First-principles data

PdSnSe4 (C2/m), starting from the C2/m structure / rev-vdW-DF2 / formation energy -0.3 eV/atom
Sr2TiPbO6 (R3), same cell size and shape as Sr2ZrPbO6 / HSE06 (remark: doubtful) / hole mass (harmonic mean over directions) 2.092 m_e
Cd2N (Pbcn) / HSE03 / calculated band gap 0.0 eV
antifluorite K2O (Fm-3m) / rMS-RPBEl / volume 24 Å³/atom [lab value: volume 22.22 Å³/atom (diffraction)]
In2PbC (P63/mmc), on the lattice of In2SnC / r2SCAN / density of states within about 0.2 eV of the Fermi level 0.228 states/eV per atom
TiW8 (I4/mmm) / LDA / calculated band gap 0.0 eV
HfTi2SiO8 (Pmmn) / PBEsol / formation energy -3.0 eV/atom
ZrPdSi3 (P2/m) / r²SCAN+rVV10 (remark: doubtful: it includes the strain energy of another functional's geometry) / formation energy -0.5 eV/atom